Simulation summary

DFT-PBEsol predicts that MgSiO3 [Cm] (-1.5% biaxial strain in the (100) plane) has a volume of 10.1 Å³ per atom. Measurements on unstrained MgSiO3 (Pbca) find a volume of 10.42 Å³/atom (diffraction).